TiTa3Nb2N6 (R32); BLYP; atomic volume 11 Å³/atom
BaSnPbO3 (Cc); DFT-PBEsol; atomic volume 21 Å³/atom
silicon diselenide (Ibam), 4 GPa; r2SCAN+D3(BJ); atomic volume 24 Å³/atom [measured: SiSe2 (Ibam) at ambient pressure: volume 28.25 Å³/atom (diffraction)]
TlYS2 (R3m); OFR2; atomic volume 25 Å³/atom
NbPt (Pmma), +0.8% uniaxial strain along [001]; SevenNet-0 (machine-learned potential); atomic volume 17 Å³/atom
Al4GeHfO10 (Amm2), 5 GPa; r2SCAN+D3(BJ)-ATM; atomic volume 10 Å³/atom
Ba2H3I (P-3m1); mBEEF; atomic volume 25 Å³/atom
MoPt (P4/mmm); hybrid DFT (HSE06); atomic volume 15 Å³/atom
Sc2GaN3 (I4/mmm), (001) biaxial strain, ε = +2%; DFT-PBEsol; atomic volume 11 Å³/atom
MgLiTe2 (Amm2); PET-MAD-S 1.6 (machine-learned potential); atomic volume 28 Å³/atom
Cu3SbTe4 (C2/m); DFT-PBEsol; atomic volume 23 Å³/atom
KRhO2 (P-3m1); OFR2; atomic volume 13 Å³/atom
NbAg5 (P4/mmm); MACE-MPA-0 (machine-learned potential); atomic volume 18 Å³/atom
Ir2PdGe3 (P4/mmm); r2SCAN+SOC; atomic volume 15 Å³/atom
GdCuOSe (P4/nmm), +0.75% uniaxial strain along [100]; DFT-PBEsol; atomic volume 16 Å³/atom
La3Au3SbAs2H3 (R3); DFT (LDA); atomic volume 18 Å³/atom
Ag2HgSnS2Se2 (Fmm2), +2.4% biaxial strain in the (001) plane; hybrid DFT (HSE06); atomic volume 27 Å³/atom
Mg5Se2Te3 (I-4m2), uniaxial [001] strain of -1.6%; DFT (r2SCAN); atomic volume 30 Å³/atom
GeO2 (I-4); vdW-DF2; atomic volume 18 Å³/atom [measured: GeO2 (P42/mnm): volume 9.23 Å³/atom (diffraction)]
HfRh4Zn2Si (P4/mmm); SCAN; atomic volume 14 Å³/atom
YAu3P (P4mm); PET-OMat-S (machine-learned potential); atomic volume 20 Å³/atom
Bi2Sb2S3Te3 (R-3m); DFT (LDA); atomic volume 27 Å³/atom
CuAlS2 (P-4m2); AM05; atomic volume 18 Å³/atom [measured: CuAlS2 (I-42d): volume 18.57 Å³/atom (diffraction)]
Y2Pt2In (Immm); hybrid DFT (HSE06); atomic volume 22 Å³/atom